Within r2SCAN meta-GGA, BaGaZn [P6_3/mmc] (no spin) is found to have a bulk modulus of 37 GPa. F5NiSr [P4_2/mmc] was studied in r2SCAN+U, where its largest atomic moment equals 0.90 μB, its magnetisation equals 0.00 T and its lead of parallel spins over the best other order equals -92.9 meV per magnetic atom. Within r2SCAN+rVV10, In3TaS4 [I-43m] is found to have a volume of 27 Å³ per atom. Within r2SCAN meta-GGA, SnYZn [P3m1] is found to have a bulk modulus of 69 GPa. Al3CuNi4 [Im-3m] was studied in DFT (PBE), where its bulk modulus equals 163 GPa. Within HSEsol, CaCl4Ge2 [C2/m] is found to have a theoretical band gap of 1.2 eV. In experiments on YFeNi4 (alloy, P6/mmm), the saturation moment per atom is 0.6667 μB (4 K, magnetometry up to 21 kOe). YFeNi4 [Cmmm] was studied in DFT (PBEsol), where its net magnetic moment equals 0.7 μB per atom. Within r2SCAN meta-GGA, FeO4Re [Immm] is found to have a formation energy of -1.7 eV per atom. O2SSc2 [P6_3/mmc] was studied in r2SCAN meta-GGA, where its bulk modulus equals 151 GPa. Within TASK, SeSn [P3m1] is found to have a theoretical excess of the least direct gap over the band gap in TASK of 1.17 eV. F6K2Ni [Fm-3m] was studied in r2SCAN+rVV10, where its volume equals 14 Å³ per atom. PbCuF4 [P4/mbm] was studied in r2SCAN+rVV10, where its formation energy equals -2.2 eV per atom. Within DFT (PBE), O6Si2SrZn [P1] is found to have a theoretical least direct gap of 3.99 eV. Experimentally, CuCr2Se4 (Fd-3m) has a density of 5.818 g/cm³ (spinel, ceramic, X-ray density). Within r2SCAN meta-GGA, CuCr2Se4 [Fd-3m] is found to have a density of 5.75 g/cm³, an energy above competing phases of -51 meV/atom, a cohesive energy of 3.71 eV/atom and a states at Fermi level of 0.34 per eV per atom. Within DFT (PBE), HoOsBeB [P212121] is found to have a formation energy of -0.5 eV per atom. Within r2SCAN meta-GGA, RhSn4 [R-3m] is found to have a formation energy of -0.2 eV per atom. Within HSE06 hybrid DFT, FeI2Li3Se2 [P-4m2] is found to have a volume of 27 Å³ per atom. Within DFT (PBE), AlNbNi [Cmcm] is found to have a volume of 14 Å³ per atom. Br7TeV3 [P1] was studied in r2SCAN+U+rVV10 fit to orders, where its magnon bandwidth by the fit to orders equals 78 meV and its Curie-Weiss temperature by the fit to orders equals 172 K. As2K4Na [R-3m] was studied in HSE06 hybrid DFT, where its theoretical band gap equals 0.2 eV. Within r2SCAN+rVV10, SrSiS3 [P21/c] is found to have a volume of 27 Å³ per atom. O3Rb2Sn2 [I2_13] was studied in DFT (PBE), where its density equals 4.42 g/cm³, its energy above competing phases equals -67 meV/atom and its cohesive energy equals 3.88 eV/atom. Cl3CuRb [Pbcn] was studied in r2SCAN meta-GGA, where its largest atomic moment equals 0.58 μB, its magnetisation equals 0.00 T and its lead of parallel spins over the best other order equals -4 meV per magnetic atom. Within r2SCAN+rVV10, Na2PtSe2 [Cmmm] is found to have a theoretical least direct gap of 0.92 eV.